Simulation summary

Crystal & Symmetry & System & Method & Remark & Result & observed \\
\hline
Au$_{3}$Pt$_{4}$ & #160 & under uniaxial strain of +1% in the [0001] direction & PET-OMat-S (machine-learned potential) & - & volume 16.5 Å³/atom & - \\
WMoS3Te & P3m1 & - & HSE06@PBE & - & calculated smallest direct gap 1.502 eV & - \\
LiNaB$_{2}$Cl$_{8}$ & #38 & - & DFT (PBEsol) & - & mean electron mass 0.48 m_e & - \\
CoCuAl2 & P4mm & - & DFT (PBE) & - & volume 13.1 Å³/atom & - \\
SrAl2SnO6 & P4/mmm & - & DFT (PBE) & doubtful: it includes the strain energy of another functional's geometry & energy of formation -2.22 eV/atom & - \\
VFe2Sn & I4/mmm & +1.5% biaxial strain in the (100) plane & SevenNet-l3i5 (machine-learned potential) & - & volume 13.5 Å³/atom & unstrained VFe2Sn (Fm-3m): volume 13.23 Å³/atom (diffraction) \\
SiPH$_{6}$F & - & 2D sheet & PBE+D3 & - & mean electron mass 0.46 m_e & - \\
Fe$_{2}$BiTiO$_{6}$ & #146 & - & DFT (PBE) & - & density of states within about 0.2 eV of the Fermi level 0.743 states/eV per atom; spin polarisation near the Fermi level 23.56 %; largest spin moment on one atom 3.377 μB & - \\
Janus SnSSe & P3m1 & - & rev-vdW-DF2 & - & volume 25.1 Å³/atom & - \\
Pt$_{5}$Pd$_{4}$Fe$_{2}$Mn & #25 & - & r2SCAN meta-GGA & - & net moment 1.17 μB/atom & - \\
Cd7HgSe8 & Cm & - & Stillinger-Weber (force field) & without LO-TO splitting & top optical phonon 257 cm-1 & - \\
Mo$_{2}$W$_{2}$Nb & #8 & +3.6% biaxial strain in (001), no Poisson relaxation & r2SCAN meta-GGA & - & density of states within about 0.2 eV of the Fermi level 0.455 states/eV per atom; energy relative to the unstrained cell 71.55 meV/atom; mean in-plane stress, positive in tension 18.36 GPa & - \\
Cu$_{2}$SrO$_{3}$ & #65 & -3% biaxial strain in (001), no Poisson relaxation & DFT (PBE) & - & mean distance to the nearest neighbour 1.987 Å; shortest distance from Cu to its first shell of neighbours 1.858 Å; longest distance from Cu to its first shell of neighbours 1.931 Å & - \\
BaNbO3 & Pm-3m & at 20 GPa & PET-MAD-S 1.6 (machine-learned potential) & - & lowest optical phonon at the zone centre (negative if imaginary) 166.9 cm⁻¹ & - \\
FeNi$_{2}$Cs$_{5}$O$_{6}$ & #122 & - & r2SCAN meta-GGA & - & largest spin moment on one atom 3.770 μB & - \\
Sc$_{2}$Lu$_{2}$Si$_{3}$ & #187 & - & PET-OMAD-S (machine-learned potential) & without LO-TO splitting & top optical phonon 362 cm-1 & - \\
BaCd2CSe & #156 & - & PET-MAD-S 1.6+D3(BJ) (machine-learned potential) & - & bulk modulus 59 GPa & - \\
ZnMgSe$_{2}$ & #156 & - & r2SCAN meta-GGA & - & mean electron mass 0.16 m_e & - \\
AgCo$_{3}$ & #47 & in the Co$_{3}$Pd lattice & DFT (PBEsol) & - & mean distance to the nearest neighbour 2.379 Å; mean distance from the Ag site to its 12 nearest neighbours 2.601 Å & - \\
Sb$_{2}$FeGaO$_{6}$ & #146 & - & WC & - & largest spin moment on one atom 3.883 μB & - \\
strontium aluminum tantalate (Sr$_{2}$AlTaO$_{6}$) & #123 & - & mBJ & doubtful & mean electron mass 0.53 m_e & - \\
AuSbTe$_{2}$ & #160 & under biaxial strain of -4.5% in the (11-20) plane & DFT (PBE) & - & volume 26.7 Å³/atom & - \\
Cr$_{4}$FeMnS$_{8}$ & #216 & under uniaxial strain of -3% in the [110] direction & SevenNet-0 (machine-learned potential) & not the ground state & energy relative to the unstrained cell 3.259 meV/atom; uniaxial stress, positive in tension -1.933 GPa & - \\
AlGa$_{2}$BiN$_{4}$ & #6 & - & PET-OMAD-S+D3(BJ) (machine-learned potential) & without LO-TO splitting & top optical phonon 697 cm-1 & - \\